HSE06@PBE run on BiSb3Se4Te2, atomically thin sheet, biaxial in-plane strain ε = -1.6% finished: theoretical band gap = 1.38 eV
rev-vdW-DF2 run on FeB2N3 [R32], -2.4% isotropic strain within the (0001) plane (remark: doubtful: the gap is so narrow that the bands may be crossed or inverted) finished: theoretical band gap = 0.02 eV
r²SCAN+D3(BJ) run on CdZnSe2 [P-4m2] finished: theoretical band gap = 1.35 eV; vs measured: CdZnSe2 (alloy, F-43m): band gap = 2.1 eV (experimental value quoted from Adachi's 2009 compilation)
DFT (PBEsol) run on Zr2NiZnGe2 [Immm], -2.4% biaxial strain in the (010) plane finished: theoretical band gap = 0.00 eV